formula & symmetry & case & measured & method & remark & result \\
\hline
SnPbMgSe$_{3}$(11$\bar{2}$0) surface & P3m1 & 8.3 Å thick film & - & DFT (r2SCAN) & - & ionization energy 4.96 eV \\
MoIr3 & P63/mmc & - & - & LAK & - & density of states within about 0.4 eV of the Fermi level 0.587 states/eV per atom \\
SnHfS$_{2}$Se$_{2}$ & C2/m & phosphorus replacing sulfur (next to 3 Sn), substitution level 1/8 & - & r2SCANh & doubtful & calculated widest gap near the Fermi level 0.671 eV; net spin moment of the cell 1 μB; largest spin moment on one atom 0.235 μB \\
ZrS & P4/nmm & Br substituting for S, 1 in 16 & - & TM & doubtful: it includes the strain energy of another functional's geometry & substitution energy 2.10 eV \\
Pd$_{3}$MnMg$_{2}$ & P$\bar{3}$m1 & - & - & DFT (PBEsol) & not the ground state & lattice constant a 4.401 Å; lattice constant c 10.78 Å; density 7.767 g/cm³; mean distance to the nearest neighbour 2.671 Å; shortest distance between two atoms 2.657 Å \\
MgBaF$_{4}$ & Cmc2$_{1}$ & - & a = 4.119, b = 14.476, c = 5.813 Å (100 K, diffraction, on the paper's own axes) & hybrid DFT (HSE06) & - & lattice constant a 4.114 Å; lattice constant b 14.71 Å; lattice constant c 5.860 Å \\
BiIn$_{2}$Cu$_{2}$Co$_{2}$Sb & Pm & - & - & DFT (r2SCAN) & - & bulk modulus 106 GPa \\
PbSn$_{5}$O$_{8}$ & P$\bar{1}$ & - & - & r2SCAN+rVV10 & - & volume 16.7 Å³/atom \\
Ru4CoAu4 & I4/mmm & - & - & DFT (PBEsol) & - & volume 14.7 Å³/atom \\
AlAu$_{2}$Mn & P4/mmm & neutral antisite manganese on the aluminum sublattice, 32-atom cell, chemical potentials of the pure elements & - & MACE-MPA-0 (machine-learned potential) & not the ground state & defect formation energy 0.59 eV \\
GaRu$_{4}$Sc$_{5}$(110) surface & P4/mmm & 9.1 Å thick film & - & hybrid DFT (HSE06) & doubtful: it includes the strain energy of another functional's geometry & surface energy 1.95 J/m2 \\
Cu$_{4}$La$_{2}$As$_{3}$ & I$\bar{4}$m2 & - & - & hybrid DFT (HSE06) & - & calculated band gap 0.00 eV \\
Zn$_{2}$CaRb$_{2}$Se$_{4}$ & C2/m & neutral missing calcium atom, cell size N$_{atoms}$ = 36 & - & DFT (PBEsol) & - & net spin moment of the cell 1.973 μB; largest spin moment on one atom 0.218 μB \\
CsLiPbSe2 & C2/m & (010) surface, 9.0 Å film & - & HSE03+SOC & - & ionization energy 3.87 eV \\
Ir$_{5}$Sc$_{6}$Mg & C2/m & rhodium replacing iridium (site 1 of 3), substitution level 1/10 & - & BEEF-vdW & doubtful: it includes the strain energy of another functional's geometry & substitution energy 0.19 eV \\
Nb$_{2}$PdTe$_{6}$ & - & isolated sheet & - & DFT (r2SCAN) & - & work function 4.82 eV \\